Simulation summary

Within r2SCAN+D3(BJ), neutral selenium on the tellurium site (site 3 of 5) in ordered Sb$_{2}$Se$_{0.5}$Te$_{2.5}$ (Cm) (30-atom cell, μ$_{i}$ = μ$_{i}$(pure element)) is found to have a formation energy of -0.24 eV.
A manganese substitutional on cobalt in SrVCoP$_{2}$ (I$\bar{4}$m2) (1 out of 5) was studied in HSE06, where its density of states within about 0.4 eV of the Fermi level equals 0.286 states/eV per atom, its spin polarisation near the Fermi level equals 26.04 %, its net spin moment of the cell equals 18.63 μB and its largest spin moment on one atom equals 3.567 μB.
An arsenic substitutional on titanium (site 2 of 2) in D024 TiPd$_{3}$ (P6$_{3}$/mmc) (1 out of 12) was studied in PBEsol, where its density of states within about 0.4 eV of the Fermi level equals 0.419 states/eV per atom.
Within r2SCAN, Y$_{4}$ScSe$_{4}$ (I4/m) is found to have a density of states within about 0.2 eV of the Fermi level of 0.710 states/eV per atom.
Within HSE06, Zr$_{3}$MoC$_{2}$N$_{2}$ (P1) is found to have a density of states within about 0.4 eV of the Fermi level of 0.296 states/eV per atom.
Within r2SCAN+SOC, a lanthanum substitutional on barium (site 2 of 2) in Ba$_{2}$NiP (R3m) (1 out of 14) (remark: doubtful: it includes the strain energy of another functional's geometry) is found to have a substitution energy of -0.42 eV.
the ordered Hg$_{0.25}$Zn$_{0.75}$Se (11$\bar{2}$0) surface (P3m1) (film thickness 6.1 Å) was studied in optB88-vdW (remark: doubtful: it includes the strain energy of another functional's geometry), where its surface energy equals 0.42 J/m².
Within r2SCAN, the ordered Rb$_{0.5}$Li$_{0.5}$Cl (100) surface (P4/nmm) (film thickness 4.7 Å) is found to have a surface energy of 0.21 J/m².
Within HISS, the (010) surface of Cd4HgS4Te (Cm) (6.3 Å film) (remark: doubtful: it includes the strain energy of another functional's geometry) is found to have a surface energy of 0.38 J/m².
the α-cristobalite BeF$_{2}$ (001) surface (film thickness 6.6 Å) was studied in WC, where its computed band gap equals 6.85 eV.
Within rMS-RPBEl, a lead substitutional on tin in Cu$_{2}$CdSnS$_{2}$Se$_{2}$ (Fmm2) (1 out of 4) (remark: doubtful: it includes the strain energy of another functional's geometry) is found to have a substitution energy of 0.68 eV.
LuScO$_{2}$ (R$\bar{3}$m) was studied in MACE-MPA-0 (machine-learned potential), where its shear modulus (Hill average) equals 53.55 GPa, its Young's modulus (Hill average) equals 138.8 GPa, its elastic constant C11 equals 169.1 GPa, its elastic constant C12 equals 65.90 GPa, its elastic constant C13 equals 80.84 GPa and its elastic constant C33 equals 249.0 GPa.
A sheet of As5P (Aem2) (2 layers) was studied in r2SCAN+D3(BJ), where its computed band gap equals 0.35 eV.
Sc$_{3}$O (P6$_{3}$22) was studied in SevenNet-0 (machine-learned potential) (remark: without LO-TO splitting), where its highest zone-center phonon frequency equals 265 cm⁻¹.
Within PBEsol, BaGdS$_{2}$ (C2/m) is found to have a lattice constant a of 7.082 Å, a lattice constant b of 4.091 Å, a lattice constant c of 7.416 Å, a density of 5.850 g/cm³, a mean distance to the nearest neighbour of 2.875 Å and a mean distance from S to its 3 nearest neighbours of 2.800 Å.
the Hf$_{4}$TiC$_{2}$N$_{3}$ (010) surface (Immm) (film thickness 9.0 Å) was studied in r2SCAN, where its surface energy equals 1.60 J/m².
Within WC, V6MoWMn8 (Fmmm) is found to have a computed band gap of 0.00 eV.
MnFe$_{6}$Ni$_{7}$ (P4/mmm) was studied in SevenNet-l3i5 (machine-learned potential), where its shear modulus (Hill average) equals 63.94 GPa, its Young's modulus (Hill average) equals 174.0 GPa, its elastic constant C11 equals 300.3 GPa, its elastic constant C12 equals 119.8 GPa, its elastic constant C13 equals 198.4 GPa and its elastic constant C33 equals 244.7 GPa.
Within HSE06, the (101) surface of scheelite-type CaMoO4 (I41/a) (4.7 Å film) is found to have a computed band gap of 6.08 eV. Experimentally, bulk CaMoO4 (tetragonal scheelite, I41/a) has a band gap of 4.5 eV (single crystal, optical absorption).
Within PBEsol, Cs$_{2}$CuAgO$_{2}$ (Fmmm) (remark: doubtful) is found to have a static dielectric constant of 8.2.
the SrScP (100) surface (P4/nmm) (film thickness 16.6 Å) was studied in MS1, where its work function equals 3.14 eV.
Within r2SCAN, an erbium substitutional on calcium (6-fold site) in Ca$_{5}$Ir$_{3}$O$_{12}$ (P$\bar{6}$2m) (1 out of 10) is found to have a density of states within about 0.4 eV of the Fermi level of 0.270 states/eV per atom, a spin polarisation near the Fermi level of -76.25 % and a largest spin moment on one atom of 2.932 μB.
Within r2SCAN, a magnesium substitutional on indium (next to 3 As and 1 P) in CuPt-ordered InP$_{0.5}$As$_{0.5}$ (R3m) (1 out of 14) is found to have a substitution energy of 0.22 eV.
Within r2SCAN+SOC, a neutral Al vacancy in Y3Au2Al (P4/mmm) (24-atom cell) is found to have a density of states within about 0.4 eV of the Fermi level of 0.627 states/eV per atom.
Within PBEsol, the (001) surface of Pt4Cu5Al (P-1) (11.5 Å film) is found to have a density of states within about 0.2 eV of the Fermi level of 0.412 states/eV per atom.
A tellurium substitutional on selenium in PbSnSSe (P2$_{1}$/m) (1 out of 8) was studied in HSE06 (remark: doubtful: the cells may differ in a second way, such as a distortion that only some of them made, so their differences needn't come from the stated change), where its computed widest gap near the Fermi level equals 1.074 eV and its computed gap between filled and empty levels equals 1.074 eV.
the AlSiCN (11$\bar{2}$0) surface (P3m1) (film thickness 7.7 Å) was studied in r2SCAN, where its electron affinity equals 3.06 eV.
Within PET-OMat-S (machine-learned potential), Sr$_{2}$CuCrO$_{3}$S (P4/nmm) is found to have a volume of 15.1 Å³ per atom.
Within HSEsol, the (100) surface of AgCuIn2Se4 (I-42m) (11.8 Å film) is found to have an electron affinity of 5.29 eV.
Within r2SCAN, a cobalt substitutional on platinum (site 2 of 5) in NbPt$_{12}$Zn$_{3}$ (P4/mmm) (1 out of 24) (remark: doubtful) is found to have a net spin moment of the cell of 3.165 μB.
Hf$_{2}$BN (Cmcm) was studied in MVS, where its density of states within about 0.4 eV of the Fermi level equals 0.281 states/eV per atom.
CoPtCuAl$_{5}$ (P4mm) was studied in HSE12s, where its density of states within about 0.2 eV of the Fermi level equals 0.260 states/eV per atom, its spin polarisation near the Fermi level equals 0.95 % and its largest spin moment on one atom equals 1.567 μB.